Simulation summary

| Formula | Space group | Theory | ΔH<sub>f</sub> [eV/atom] | experiment |
|---|---|---|---|---|
| Zr5In4C4 | P-3m1 | DFT-r2SCAN | -0.71 | - |
| triclinic Br<sub>5</sub>I<sub>14</sub>IrNa<sub>2</sub>O<sub>14</sub>Y<sub>14</sub> | P-1 | DFT-r2SCAN | -2.65 | - |
| NaSn30MoSe32 | Cm | r²SCAN+rVV10 | -0.47 | - |
| orthorhombic CuLiO<sub>2</sub> | Pnnm | DFT-r2SCAN | -1.23 | - |
| triclinic AgIn<sub>3</sub>Se<sub>3</sub>Te<sub>2</sub> | P1 | r²SCAN+rVV10 | -0.50 | - |
| SrIr2Si2 | I4/mmm | DFT-r2SCAN | -0.96 | - |
| MnW16ReS36 | Pm | r²SCAN+rVV10 | -0.86 | - |
| orthorhombic DyS<sub>3</sub>Sc | Pnma | r²SCAN+rVV10 | -2.33 | - |
| tsumoite (BiTe) | - | DFT-PBEsol | -0.19 | formation enthalpy -34 kJ/mol, or -0.1762 eV/atom (298 K, EMF of concentration cells) |
| orthorhombic As<sub>16</sub>Cd<sub>6</sub>CuMo | I222 | r²SCAN+rVV10 | 0.00 | - |
| orthorhombic ordered CsTe<sub>0.75</sub>Se<sub>0.25</sub> | Pbam | r²SCAN+rVV10 | -1.12 | - |
| SrHgS2 | Pnma | DFT-r2SCAN | -1.33 | - |
| rock salt MnO | Fm-3m | r²SCAN+U | -1.97 | formation enthalpy -1.99 eV/atom (manganosite, 298 K) |
| tetragonal Ag<sub>2</sub>Cl<sub>4</sub>Sn | I4/mmm | r²SCAN+rVV10 | -0.85 | - |
| cubic MoNi<sub>16</sub>O<sub>32</sub>Si<sub>7</sub> | P-43m | r²SCAN+U | -1.98 | - |
| rhombohedral B<sub>4</sub>Mg<sub>2</sub>Ta | R-3m | DFT-r2SCAN | -0.41 | - |
| rhombohedral AlGeMgNdTe<sub>2</sub> | R-3m | DFT-r2SCAN | -0.86 | - |
| tetragonal BrF<sub>4</sub>Li | I-4 | DFT-r2SCAN | -1.67 | - |
| triclinic AlCrO<sub>7</sub>V | P-1 | DFT-r2SCAN | -2.41 | - |
| trigonal SiTe<sub>2</sub> | P-3m1 | vdW-DF-cx | 0.03 | - |
| tetragonal SeSiTa | P4/nmm | r²SCAN+rVV10 | -0.64 | - |
| L12 TiPt3 | Pm-3m | DFT-r2SCAN | -0.92 | - |
| trigonal K<sub>2</sub>Sr<sub>7</sub>Te<sub>8</sub> | P-3m1 | vdW-DF-cx | -1.61 | - |
| monoclinic Al<sub>6</sub>Cd<sub>2</sub>Te<sub>11</sub> | C2 | r²SCAN+rVV10 | -0.53 | - |
| orthorhombic Al<sub>4</sub>Be<sub>2</sub>Co | Cmcm | DFT-r2SCAN | -0.15 | - |
| orthorhombic CaSe<sub>5</sub>Si<sub>2</sub> | Cmce | HSEsol | -0.93 | - |
| monoclinic B<sub>7</sub>C<sub>4</sub>N<sub>7</sub> | Cc | DFT-r2SCAN | -1.01 | - |
| triclinic Ca<sub>4</sub>Ni<sub>3</sub>O<sub>28</sub>P<sub>8</sub>V | P1 | r²SCAN+U | -2.65 | - |
| monoclinic C<sub>12</sub>GeSi<sub>11</sub> | Pm | r²SCAN+rVV10 | -0.26 | - |
| perovskite GdO<sub>3</sub>Ti | - | r²SCAN+U | -3.55 | - |
| orthorhombic Ba<sub>3</sub>Ge<sub>4</sub> | Immm | r²SCAN+rVV10 | -0.67 | - |
| triclinic Hf<sub>3</sub>O<sub>12</sub>Sc<sub>4</sub> | P-1 | DFT-r2SCAN | -3.73 | - |